Hg8S6TeSe [Cm] was studied in PBEsol, where its average volume per atom equals 26.8 Å³ per atom.
CsClF [I4/mmm] was studied in HSE06, where its theoretical E<sub>g</sub>^dir equals 4.989 eV.
The (010) facet of Pt<sub>2</sub>B [Pnnm] (film 8.4 angstroms in thickness) was studied in HSE06, where its electron work function equals 5.03 eV.
Within mBEEF, Ta<sub>2</sub>Ru<sub>5</sub>Co [P4/mmm] is found to have an electronic density of states near the Fermi level (within about 0.4 eV) of 1.063 states/eV per atom.
Within HSE06, Ta<sub>4</sub>Al<sub>2</sub>CN [P-3m1] is found to have a theoretical bandgap of 0.00 eV.
The (10-11) facet of YGa<sub>3</sub> [R-3m] (film 10.4 angstroms in thickness) was studied in r²SCAN, where its surface formation energy equals 0.98 J/m².
The (100) surface of Sr2TiO3F2 [P4/nmm] (9.4 Å film) was studied in PBEsol, where its electron affinity equals 2.84 eV.
Within PBEsol, a neutral Nb vacancy (site 3 of 5) in TiNb14Al [P4/mmm] (32-atom cell, from the pure elements) is found to have a defect formation enthalpy ΔH<sub>f</sub> of 3.11 eV.
AuCu<sub>2</sub>Ag [P4/mmm] was studied in EAM (force field), where its average volume per atom equals 14.6 Å³ per atom.
UTcC<sub>2</sub> [Pnma] was studied in HSE06, where its electronic density of states near the Fermi level (within about 0.4 eV) equals 0.658 states/eV per atom.
Within HSEsol, the (11-20) surface of W2C [P-31m] (10.4 Å film) is found to have an electronic density of states near the Fermi level (within about 0.2 eV) of 0.416 states/eV per atom.
Measurements on undoped Sr2SnO4 (Cmce) find an optical gap of 4.6 eV (roughly, at an unstated temperature, by optical absorption). Ge substituting for O (site 1 of 3) in Sr2SnO4 [P42/ncm] (1 in 16) was studied in HSE06 (remark: doubtful), where its theoretical width of the largest electronic gap close to E<sub>F</sub> equals 1.100 eV, its net μ<sub>spin</sub> per cell equals 0.500 Bohr magnetons and its highest spin moment of any atom equals 0.275 Bohr magnetons.
Within HSE06, the (010) facet of Pb<sub>4</sub>SnS<sub>4</sub>Se [Cm] (film 8.4 angstroms in thickness) is found to have a surface formation energy of 0.17 J/m².
A neutral Nb vacancy (site 3 of 3) in TaNb2C3 [C2/m] (36-atom cell, from the pure elements) was studied in PET-OMat-S (machine-learned potential), where its defect formation enthalpy ΔH<sub>f</sub> equals 3.75 eV.
Y<sub>3</sub>ZnN [Cmcm] was studied in BEEF-vdW, where its electronic density of states near the Fermi level (within about 0.4 eV) equals 0.855 states/eV per atom.
A (10-10) film of LaRhGa (about 12 Å thick (on the ordered crystal's own axes), with Zr for the outermost La) was studied in PBEsol, where its electron work function equals 3.79 eV.
A bismuth dopant on a calcium site (9-fold site) in Ca<sub>3</sub>Mg<sub>2</sub>Cu<sub>2</sub>As<sub>4</sub> [P-3m1] (substituted fraction x = 1/9) was studied in r²SCAN, where its unit-cell edge length a equals 4.225 Å, its cell parameter along the c axis equals 15.29 Å, its average distance from the impurity site to the 9 nearest atoms equals 3.099 Å and its relative variation of the volume per atom equals 0.988 %.
When NbCo2Ga (Fm-3m) is measured, the saturation moment per atom is 0.347 μB (at 4.2 or 5 K). Within BEEF-vdW, Heusler NbCo<sub>2</sub>Ga is found to have a magnetization M of 0.50 Bohr magnetons per atom.
Zr<sub>3</sub>NbN<sub>4</sub> [R-3m] was studied in r2SCAN+rVV10, where its average volume per atom equals 11.6 Å³ per atom.
Within r²SCAN, a (001)-oriented film of Mn<sub>4</sub>GeS<sub>8</sub> (thickness: approx. 14 Å, indexing: ordered cell) is found to have an electronic density of states near the Fermi level (within about 0.2 eV) of 0.231 states/eV per atom, a spin polarization near the Fermi level of 73.84 % and a highest spin moment of any atom of 2.982 Bohr magnetons.
TiAu4 [C2/m] was studied in BEEF-vdW, where its electronic density of states near the Fermi level (within about 0.4 eV) equals 0.768 states/eV per atom.
Within HSE06, the (010) surface of Cu6Zn5Al [Cmmm] (12.6 Å film) is found to have an electron work function of 4.71 eV.
YMnPdSi<sub>2</sub> [I-4m2] was studied in PET-OMat-S (machine-learned potential) (remark: without LO-TO splitting), where its highest Γ-point phonon frequency equals 371 1/cm.
Fe substituting for Ru in MnRu2As [Fm-3m] (1 in 16) was studied in PBEsol+DMFT, where its maximum long-time d-shell magnetic moment in the paramagnetic phase equals 3.478 Bohr magnetons and its largest equal-time local magnetic moment of any d shell equals 3.648 Bohr magnetons.
The (010) facet of RuNi<sub>5</sub> [Pmmn] (film 11.2 angstroms in thickness) was studied in r²SCAN, where its mean nearest-neighbour distance equals 2.444 Å, its film thickness (nucleus to nucleus) equals 9.854 Å and its minimum distance between any two atoms equals 2.398 Å.
Within LDA, an arsenic dopant on a sulfur site in Ag<sub>2</sub>HgGeSTe<sub>3</sub> [Cm] (substituted fraction x = 1/4) (remark: doubtful: it includes the strain energy of another functional's geometry) is found to have a substitutional energy of 1.01 eV.
Within LDA, the (100) facet of CaRh<sub>2</sub>GaGe [P4/nmm] (film 8.3 angstroms in thickness) (remark: doubtful: it includes the strain energy of another functional's geometry) is found to have a surface formation energy of 1.52 J/m².
Experimentally, CrCl3 (2D monolayer of edge-sharing CrCl6 octahedra, R-3) has a band gap of 2.68 eV (monolayer, film, 4.3 K, scanning tunnelling spectroscopy). Within HSE06, a two-dimensional crystal of rhombohedral CrCl<sub>3</sub> [R-3] (1-layer-thick film) is found to have a theoretical bandgap of 4.04 eV.
VMo<sub>2</sub>CrN<sub>4</sub> [P3m1] was studied in HSE06, where its electronic density of states near the Fermi level (within about 0.4 eV) equals 0.287 states/eV per atom.
The (110) facet of RuB [I4<sub>1</sub>md] (film 5.0 angstroms in thickness) was studied in PBEsol, where its electronic density of states near the Fermi level (within about 0.2 eV) equals 0.882 states/eV per atom.
A copper dopant on a gold site (6-fold site) in Au<sub>7</sub>ZnIn<sub>2</sub>Sb<sub>2</sub> [Fmmm] (substituted fraction x = 1/14) was studied in vdW-DF2 (remark: doubtful: it includes the strain energy of another functional's geometry), where its substitutional energy equals 0.32 eV.
SrGa<sub>6</sub> [P4/mmm] was studied in r2SCAN-L, where its electronic density of states near the Fermi level (within about 0.4 eV) equals 0.289 states/eV per atom.